Simulation summary

Measurements on OsP2 (Pnnm) find a volume of 14.45 Å³/atom (120 K, diffraction).
Task: estimate the SCAN result for marcasite-type OsP2.
Answer: cell volume per atom 14.6 Å^3/atom

When MnCr2S4 (Fd-3m) is measured, the ordered moment is 4.7 μB (powder, for Mn, 4.2 K, neutron diffraction) and the ordered moment is 3 μB (for Cr, at 4.2 K, by neutron diffraction).
Q: What does HSEsol give for spinel MnCr2S4 (#227)?
A: The local spin moment on Mn is 4.25 μ_B and the local spin moment on Cr is 2.90 μ_B.

Q: What does G₀W₀@r²SCAN, plus r²SCAN's shift by spin-orbit coupling give for K3Ta2AsSe11 (#9) (structure from r2SCAN with the rVV10 vdW correction)?
A: The theoretical Eg is 2.29 eV.

Task: estimate the r²SCAN+D4 result for TlTaS3 (Pnma).
Answer: E_form -0.97 eV atom⁻¹

Task: estimate the HSE06+D3 result for xenotime ErPO4 (remark: the highest of several in any direction).
Answer: longitudinal-optical (LO) phonon frequency at the Brillouin zone center 1225 cm⁻¹

Task: estimate the r²SCAN+D4 result for MgBr2 (#164).
Answer: cell volume per atom 26.9 Å^3/atom

As measured, LiH (Fm-3m) has a C44 of 47.2 GPa (0 K, adiabatic, 7Li isotope).
Task: estimate the revPBE+D3 result for LiH (Fm-3m).
Answer: stiffness matrix element C33 124 GPa, stiffness matrix element C44 56.7 GPa and stiffness matrix element C66 56.7 GPa

In the lab, KLuW2O8 (C2/c) shows a = 10.576, b = 10.214, c = 7.487 Å (single crystal, single-crystal X-ray diffraction, on the paper's own axes).
Q: What does DFT (r2SCAN) give for monoclinic KLuW2O8?
A: The cell parameter a is 10.631 Å, the cell length b is 10.242 Å, the cell parameter along the c axis is 7.490 Å and the β is 130.85 degrees.

Q: What does PBE0 give for Nd4InSbS9 (#96) (single point on the r2SCAN geometry) (remark: 4f levels left out)?
A: The theoretical minimum vertical gap between the valence and conduction bands is 3.81 eV.

Measurements on AlN (F-43m) find a highest zone-centre phonon of 646 cm⁻¹ (film, infrared spectroscopic ellipsometry).
Task: estimate the r²SCAN-L result for cubic AlN (#216) (remark: without LO-TO splitting).
Answer: highest Γ-point phonon frequency 662 cm⁻¹

Q: What does revTPSS give for pyrite-type OsTe2?
A: The E_form is -0.06 eV atom⁻¹.

Task: estimate the rev-vdW-DF2 result for antifluorite Rb2O (Fm-3m).
Answer: theoretical Eg 1.31 eV